{"formula": "GaAlO3", "sg": "R32", "xc": "DFT-PBEsol", "G_H [GPa]": 119.6, "Young's modulus (Voigt–Reuss–Hill average) [GPa]": 306.1, "c11 [GPa]": 421.3, "c12 [GPa]": 170.5, "c13 [GPa]": 126.6, "c33 [GPa]": 399.2}
{"formula": "MgZnO2", "sg": "Cm", "case": "Cu substituting for Zn (site 2 of 3), 1 in 9", "xc": "DFT-PBEsol", "net spin magnetization integrated over the cell [μ_B]": 0.999, "maximum local spin moment [μ_B]": 0.586}
{"formula": "2H-ZnSe", "xc": "PET-MAD-S 1.6 (machine-learned potential)", "average volume per atom [Å³ per atom]": 23, "observed": "volume 22.39 Å³/atom (diffraction)"}
{"formula": "TiHfSi₄", "sg": "Amm2, No. 38", "xc": "DFT-PBE", "density of states N(E) averaged over approximately E_F ± 0.4 eV [states/eV per atom]": 0.286}
{"formula": "Mg2Zn3O5", "sg": "Cm", "xc": "DFT (r2SCAN)", "calculated largest E_g near the Fermi energy [eV]": 2.092, "calculated energy separation between the highest filled and lowest empty states [eV]": 2.092, "observed": "Zn0.6Mg0.4O (alloy, wurtzite, P63mc): optical gap 4.35 eV (film, 298 K, approximate, excitonic absorption edge, barrier layers, optical transmittance)"}
{"formula": "GaScPN", "sg": "I-4m2", "xc": "MACE-MPA-0 (machine-learned potential)", "formation energy per atom [eV per atom]": -0.6}
{"formula": "In5GaTe5Se", "case": "sheet", "xc": "DFT-PBE", "remark": "doubtful: it includes the strain energy of another functional's geometry", "E_mix (reference: In₅GaSe₆ and In₅GaTe₆ sheets of the same type) [meV/atom]": 11.75}
{"formula": "Si₃Ge₅", "sg": "Cm, No. 8", "xc": "DFT (r2SCAN)", "calculated band gap [eV]": 0.5}
{"formula": "In4P3As", "sg": "P1", "case": "Pb substituting for In (site 1 of 4), 1 in 16", "xc": "DFT-PBEsol", "unit-cell parameter a [Å]": 4.208, "b-axis length [Å]": 7.303, "unit-cell edge length c [Å]": 7.303, "average bond length at the dopant site (4 nearest neighbors) [Å]": 2.718, "ΔV/V (per-atom volumes) [%]": 1.602}
{"formula": "SnSb₂S₂Te₂", "sg": "R-3m, No. 166", "xc": "DFT-PBEsol", "formation energy per atom [eV per atom]": -0.1}
{"formula": "Te", "sg": "P3121", "case": "(0001) surface, 6.0 Å film", "xc": "DFT-PBEsol", "CBM depth below vacuum [eV]": 4.9, "observed": "Te (P3121): electron affinity 4.6 eV"}
{"formula": "TiZr₂N₃", "sg": "P-3m1, No. 164", "xc": "PET-MAD-S 1.6 (machine-learned potential)", "formation energy per atom [eV per atom]": -1.9}
{"formula": "BiSbGa₂Te₆", "sg": "P1, No. 1", "case": "I at the Te position (I_Te) (site 4 of 6), 1 of 18 replaced", "xc": "PBE+D3(BJ)", "unit-cell parameter a [Å]": 4.312, "b-axis length [Å]": 7.135, "unit-cell edge length c [Å]": 10.71, "average bond length at the dopant site (3 nearest neighbors) [Å]": 3.335, "ΔV/V (per-atom volumes) [%]": -3.535}
{"formula": "LiK₂P", "sg": "Cmcm, No. 63", "xc": "DFT-PBE", "formation energy per atom [eV per atom]": -0.4}
{"formula": "CaMgZn2Sn2Se8", "sg": "C2", "xc": "PET-MAD-S 1.6 (machine-learned potential)", "formation energy per atom [eV per atom]": -0.9}
{"formula": "InK₆As₃", "sg": "P2₁/m, No. 11", "xc": "PET-OMat-S (machine-learned potential)", "G_H [GPa]": 4.39, "Young's modulus (Voigt–Reuss–Hill average) [GPa]": 11.71, "highest Γ-point phonon frequency of the simulation cell [cm⁻¹]": 211.0, "isotropic Poisson ratio (VRH)": 0.335, "polycrystalline longitudinal sound velocity [km/s]": 2.539, "aggregate shear-wave velocity V_S [km/s]": 1.264}
{"formula": "t-ZrO₂(100) surface", "case": "21.7 Å thick film", "xc": "DFT-PBE", "surface energy [J m-2]": 0.9, "observed": "ZrO2 (tetragonal, P42/nmc): mean surface energy 0.9 J/m² (nanostructure, surface enthalpy, nanocrystalline samples, area from XRD crystallite size, oxide melt solution calorimetry)"}
{"formula": "GaInTe₂", "case": "atomically thin sheet", "xc": "HSE06@PBE", "calculated largest E_g near the Fermi energy [eV]": 1.928, "calculated energy separation between the highest filled and lowest empty states [eV]": 1.928}
{"formula": "P-AuBr", "case": "atomically thin sheet, 3-layer", "xc": "PBE+D3(BJ)", "E_vac − E_VBM [eV]": 5.3}
{"formula": "NiGe", "case": "(100) surface slab, t ≈ 8 Å, outermost Ge atoms replaced with Al", "xc": "optB86b-vdW", "work function φ [eV]": 4.3}
{"formula": "AlInP₂(11-20) surface", "sg": "P3m1, No. 156", "case": "6.0 Å thick film", "xc": "DFT-PBE", "E_vac − E_VBM [eV]": 5.6}
{"formula": "CaFCl", "sg": "P63/mmc", "xc": "RPBE", "calculated largest E_g near the Fermi energy [eV]": 5.762, "calculated energy separation between the highest filled and lowest empty states [eV]": 5.762}
{"formula": "Ge₃Sn(10-10) surface", "sg": "P-3m1, No. 164", "case": "H-terminated 10.8 Å slab", "xc": "PBE+D3(BJ)", "E_vac − E_VBM [eV]": 4.4}
{"formula": "rocksalt HfN", "case": "neutral C interstitial defect (Cᵢ), 32-site supercell", "xc": "DFT (LDA)", "density of states N(E) averaged over approximately E_F ± 0.4 eV [states/eV per atom]": 0.262}
{"formula": "Ga₂Sr", "sg": "P6/mmm, No. 191", "case": "neutral O interstitial defect (Oᵢ), 24-site supercell", "xc": "DFT-PBE", "density of states N(E) averaged over approximately E_F ± 0.4 eV [states/eV per atom]": 0.396}
{"formula": "Mg₃Sr₃N₄", "sg": "P2/m, No. 10", "case": "neutral H interstitial defect (Hᵢ), 30-site supercell", "xc": "DFT (r2SCAN)", "density of states N(E) averaged over approximately E_F ± 0.4 eV [states/eV per atom]": 0.086}
{"formula": "GaIn₃Te₂Se₂", "sg": "P3m1, No. 156", "case": "Pb at the In position (Pb_In) (next to 1 In and 3 Se), 1 of 12 replaced", "xc": "PBE+D3(BJ)", "remark": "doubtful: the moment doesn't fit the electron count, so bands are partly filled on this k-mesh", "calculated energy separation between the highest filled and lowest empty states [eV]": 0.000}
{"formula": "RuCePO(100) surface", "sg": "P4/nmm, No. 129", "case": "6.0 Å thick film", "xc": "MACE-MPA-0 (machine-learned potential)", "surface energy [J m-2]": 1.5}
{"formula": "T2-phase NbNaO₃", "xc": "optB86b-vdW", "remark": "doubtful: it includes the strain energy of another functional's geometry", "formation energy per atom [eV per atom]": -2.7, "observed": "NbNaO3 (orthorhombic, Pbcm): formation enthalpy -1287 kJ/mol (298 K)"}
{"formula": "WNbS₄", "case": "Sc at the Nb position (Sc_Nb) in a sheet, 1 of 6 replaced", "xc": "DFT-PBE", "work function φ [eV]": 6.0}
{"formula": "hexagonal La₂O₂S", "sg": "P-3m1, No. 164", "case": "Cd at the La position (Cd_La), 1 of 12 replaced", "xc": "DFT-PBEsol", "calculated largest E_g near the Fermi energy [eV]": 2.886, "calculated energy separation between the highest filled and lowest empty states [eV]": 0.000}
{"formula": "AlN", "sg": "F-43m, No. 216", "xc": "RPBE", "remark": "doubtful: it includes the strain energy of another functional's geometry", "formation energy per atom [eV per atom]": -1.4, "observed": "AlN (hexagonal, P63mc): formation enthalpy -318 kJ/mol (298.15 K)"}